Computed values

At the DFT-PBE level, VO<sub>5</sub>As (No. 85) shows a ρ<sub>calc</sub> of 3.31 g/cm^3, an energy relative to competing phases of 5 meV atom⁻¹ and an E<sub>coh</sub> per atom of 5.12 eV/atom. According to DFT (r2SCAN), Ta<sub>5</sub>C<sub>2</sub>PS<sub>2</sub> (No. 156) has a volume of 15.5 Å3/atom. According to r2SCAN+rVV10, InSc<sub>2</sub>Cl<sub>5</sub>F<sub>2</sub> (No. 12) has a bulk modulus of 27 GPa. At the DFT (r2SCAN) level, CdCuPt<sub>2</sub> (No. 123) shows a net spin moment of 0.00 μB per atom. According to r2SCAN+U, Cr<sub>3</sub>K<sub>4</sub>F<sub>12</sub> (No. 123) has a theoretical E<sub>gap</sub> of 1.21 eV. According to the filling of voids (a learned potential's choice of filling), CrV2O7 (P-1) (element: Li) has a moles of Li atoms taken up per mole of host formula units of 1. According to r2SCAN+rVV10, AlPO4 (P-3) has a volume of 24.5 Å3/atom. Measurements on AlPO4 (P3121) find a volume of 12.86 Å³/atom (diffraction). According to r2SCAN+D4, PBrCl4 (R3m) has a net spin moment of 0.00 μB per atom. According to r2SCAN+rVV10, BaPdF6 (R-3m) has a ρ<sub>calc</sub> of 5.24 g/cm^3, an energy relative to competing phases of -199 meV atom⁻¹ and an E<sub>coh</sub> per atom of 4.15 eV/atom. According to r2SCAN+rVV10, MoAlRbI<sub>7</sub> (No. 12) has an E<sub>form</sub> of -0.81 eV/atom. At the r2SCAN+rVV10 level, BiAgK<sub>2</sub> (No. 63) shows a ρ<sub>calc</sub> of 4.72 g/cm^3 and an E<sub>coh</sub> per atom of 2.29 eV/atom. According to PBEsol against the same mixture, Ni<sub>2</sub>Co<sub>3</sub>La (No. 191) (compare: mixture) has an E(compound) − E(competing-phase mixture) in PBEsol of 79 meV atom⁻¹. According to PBE0, RbAl2F7 (P2/m) has a theoretical lowest direct bandgap of 10.07 eV, a ρ<sub>calc</sub> of 3.04 g/cm^3 and an energy relative to competing phases of 25 meV atom⁻¹. According to hybrid DFT (HSE06), CoCu<sub>2</sub>O<sub>3</sub> (No. 59) has a theoretical E<sub>gap</sub> of 3.06 eV. As measured, CoCu2O3 (Pmmn) has a band gap of 1.34 eV (nanostructure, diffuse reflectance). At the DFT (r2SCAN) level, Mn<sub>2</sub>YB<sub>2</sub> (No. 139) (ISPIN = 1) shows a volume of 11.9 Å3/atom. According to r2SCAN+rVV10, Co<sub>3</sub>Li<sub>6</sub>I<sub>14</sub> (No. 2) has a volume of 29.2 Å3/atom. At the r2SCAN+rVV10 level, PtZr<sub>2</sub>Hf<sub>3</sub>Sb<sub>3</sub> (No. 193) shows a volume of 20.7 Å3/atom. According to DFT (r2SCAN), GaIrMn<sub>6</sub> (No. 187) has an E<sub>form</sub> of -0.26 eV/atom. At the r2SCAN+rVV10 level, CrMn<sub>2</sub>NaO<sub>6</sub> (No. 8) shows a ρ<sub>calc</sub> of 3.95 g/cm^3, an energy relative to competing phases of 13 meV atom⁻¹ and an E<sub>coh</sub> per atom of 5.08 eV/atom. According to hybrid DFT (HSE06), Mg<sub>2</sub>KCsF<sub>6</sub> (No. 225) has a theoretical lowest direct bandgap of 8.97 eV. At the DFT (r2SCAN) level, Pd<sub>3</sub>Hf<sub>2</sub> (No. 123) shows a ρ<sub>calc</sub> of 12.45 g/cm^3, an energy relative to competing phases of 97 meV atom⁻¹, an E<sub>coh</sub> per atom of 5.68 eV/atom and a total DOS at the Fermi energy of 0.51 per eV per atom. At the r2SCAN+rVV10 level, Tl<sub>3</sub>BSe<sub>3</sub> (No. 11) shows a fraction of thallium s states at the valence band edge of 22 %. According to DFT (r2SCAN), Mn<sub>2</sub>NaO<sub>4</sub> (No. 166) has a volume of 10.9 Å3/atom. According to r2SCAN+U+rVV10, WOCl<sub>2</sub> (No. 132) (remark: the magnetic order is undecided) has a net spin moment of 0.50 μB per atom.